DFT results

| Compound | Symmetry | System | Theory | Remark | Result | expt. |
|---|---|---|---|---|---|---|
| tetragonal CdZnO2 | P-4m2, no. 115 | +1% biaxial strain in the (100) plane | PET-MAD-S 1.6 (machine-learned potential) | - | atomic volume 13.9 Å^3/atom | - |
| tetragonal Sr2NbZrO6 | P4/mmm, no. 123 | - | MACE-MPA-0 (machine-learned potential) | - | c44 58.75 GPa | - |
| TaTiW2 | P2/m | - | DFT (PBEsol) | - | lowest Γ-point phonon frequency excluding acoustic modes (imaginary reported as negative) 125.1 cm^-1 | - |
| trigonal Sn4S5Se3 | P3m1, no. 156 | - | GLLB-SC | - | hole eff. mass (directional harmonic avg.) 0.621 m0 | - |
| wurtzite GaN | - | - | DFT (r2SCAN) | without LO-TO splitting | highest Γ-point phonon frequency 697 cm^-1 | highest zone-centre phonon = 692 cm⁻¹ (300 K, inelastic x-ray scattering) |
| layered LiTiO2 | R-3m, no. 166 | - | LAK | - | total DOS at the Fermi energy 0.386 states/eV per atom; average Fermi velocity 4.399 10⁵ m/s | - |
| hexagonal TiNbN2 | P-6m2, no. 187 | - | DFT-LDA | - | DOS within ~0.2 eV of E_F 0.455 states/eV per atom; average Fermi velocity 3.746 10⁵ m/s | - |
| monoclinic Fe2P3O10 | P2_1/m, no. 11 | - | PBE+U | - | largest local spin magnetic moment μ_spin 4.110 Bohr magnetons | - |